compound & symmetry & system & method & remark & net magnetization [μ_B/atom] & observed \\
\hline
Fe1 Pd1 Sb1 & P4/nmm & spins up-up-down-down & LDA & - & 0.00 & - \\
Mg1 Nd1 O1 P1 & R$\bar{3}$m & +0.8% biaxial strain in the (11-20) plane & HSE & - & 0.75 & - \\
B1 Fe5 Ge2 & I4/mcm & - & r²SCAN & - & 1.40 & - \\
F6 Nb1 V1 & I4/mmm & +2% biaxial strain in the (110) plane & BEEF-vdW & - & 0.00 & - \\
Mn5 Pt3 & P4/mmm & - & BEEF-vdW & - & 2.15 & - \\
Al1 B2 Fe2 & Cmmm & +2.4% uniaxial strain along [100] & MS-PBEl & - & 0.57 & Al1 B2 Fe2 (Cmmm): net moment 0.48 μB/atom (at 2 K, by magnetometry, on a single crystal) \\
Br6 Cd1 Cr1 K1 & P312 & +1% biaxial strain in the (0001) plane & SCAN & - & 0.33 & - \\
As1 Co2 Mg1 P1 & Fmm2 & Fmm2 order & LDA & - & 0.00 & - \\
Ir1 O6 Rh1 Sr1 & P312 & - & GGA-PBEsol & - & 0.20 & - \\
Cu1 Nd2 O4 & I4/mmm & on the lattice of Dy2CuO4 & GGA-PBEsol & - & 0.79 & - \\
TmNiGe & P63/mmc & - & HSE & - & 0.66 & - \\
Eu4 In3 Mg1 & R$\bar{3}$m & - & r²SCAN & - & 3.54 & - \\
Hf2Mn3Fe & R-3m & +1.5% biaxial strain in the (10-10) plane & GGA-PBEsol & - & 0.53 & - \\
RbFeF6 & R-3m & spins parallel & EV93 & - & 0.38 & - \\
Ag1 Co3 Cu4 & Pmm2 & on the lattice of Pt3AgCu4 & GGA-PBEsol & - & 0.64 & - \\
Ag1 Cr1 P2 S6 & P2/c & +1.2% uniaxial strain along [001] & HSE & not the ground state & 0.30 & - \\
Cr1 F6 Nb1 & P4/mmm & spins ferromagnetic & optB88-vdW & doubtful: the cell isn't fully relaxed & 0.25 & - \\
In1 Mn1 Rh2 & P4/mmm & - & SCAN & - & 1.14 & - \\
La2 Mn1 O6 Zn1 & R$\bar{3}$ & - & r2SCAN+rVV10 & - & 0.30 & - \\
As1 Au5 V1 & P4/mmm & on the lattice of VPd5As & HSE & - & 0.42 & - \\
MnPd & P4/mmm & at 6 GPa & PBEsol+SOC & not the ground state & 2.14 & - \\
LaCrCl2F4 & I4/mmm & spins alternating (001) planes & r2SCAN-L & - & 0.00 & - \\
NbAl2Co & I4/mmm & spins alternating (110) planes & r²SCAN & - & 0.00 & - \\
Sc3Mn2Pd & P4/mmm & on the lattice of Ti3Mn2Pd & OFR2 & - & 0.41 & - \\